crystal; space group; functional; remark; theoretical band gap [eV]; expt.
CITh; C2/m, #12; hybrid DFT (HSE06); -; 0.00; -
BeHSbSr; P3m1, #156; hybrid DFT (HSE06); -; 1.96; -
AgF₅Zn; P1̄, #2; hybrid DFT (HSE06); -; 2.17; -
O₄SrW; Cmcm, #63; hybrid DFT (HSE06); -; 6.24; -
HfLi₂O₆Te; R3, #146; hybrid DFT (HSE06); -; 5.24; band gap = 3.98 eV (powder)
Cs₂HgI₄; P2₁/m, #11; hybrid DFT (HSE06); -; 2.83; -
LiY2AsSe2; P-3m1; hybrid DFT (HSE06); -; 1.09; -
Cu₆Gd₂Ir₆Zn₅; R3̄m, #166; DFT (r2SCAN); -; 0.00; -
AlBe₂FO₇Si₂; P312, #149; DD-r2SCANH; -; 10.56; -
CoGeSc; Pnma, #62; DFT (r2SCAN); -; 0.00; -
Ba₃PdPt₅; P3̄m1, #164; hybrid DFT (HSE06); -; 0.00; -
ClO₇Rb₂; Amm2, #38; hybrid DFT (HSE06); -; 3.47; -
Cl₆PtTc; P1̄, #2; r2SCAN+rVV10; -; 1.34; -
Cl₆FeK₂Ni; P2₁/c, #14; r2SCAN+U+rVV10; -; 2.25; -
K₂Te₃Zn₂; Amm2, #38; hybrid DFT (HSE06); -; 2.53; -
Cs2ZrF6; P-3m1; hybrid DFT (HSE06); -; 9.22; -
CKN; Cmc2₁, #36; hybrid DFT (HSE06); -; 0.00; -
Ba₂BiInSe₅; Cmc2₁, #36; hybrid DFT (HSE06); -; 1.81; optical gap = 1.4 eV (powder, 298 K, diffuse reflectance)
H₁₀O₃Si₃; P1, #1; hybrid DFT (HSE06); -; 6.92; -
LuZnON; P3m1; hybrid DFT (HSE06); -; 3.16; -
LiAlI4; P-42c; hybrid DFT (HSE06); -; 4.46; -
LiNdS₂; P4/mmm, #123; DFT (r2SCAN); 4f levels left out; 0.56; -
Hg₃S₄Tl₂; C2, #5; hybrid DFT (HSE06); -; 2.34; Hg3S4Tl2 (C2/c): optical gap = 2.05 eV (at an unstated temperature)
CF₂Mn₂O₃; C2, #5; hybrid DFT (HSE06); -; 4.63; -
NOP; R32, #155; DFT (r2SCAN); -; 5.84; -
CsF₄Tl₃; Pm, #6; G0W0 with spin-orbit coupling; -; 5.08; -
BP₂Rb₃; C2/c, #15; hybrid DFT (HSE06); -; 2.35; -
Cs₃FFe₂Te₄; Imm2, #44; r2SCAN+rVV10; -; 0.30; -
LiMn₃O₄; C2/m, #12; r2SCAN+U; -; 0.00; -
AsO₃Sc; R3m, #160; r2SCAN+rVV10; -; 4.55; -
Cs2NiTe2; Immm; DD-r2SCANH with spin-orbit coupling; -; 1.79; -
Li2GeO3; Cmc21; DFT-PBE; -; 3.61; optical gap = 6.0 eV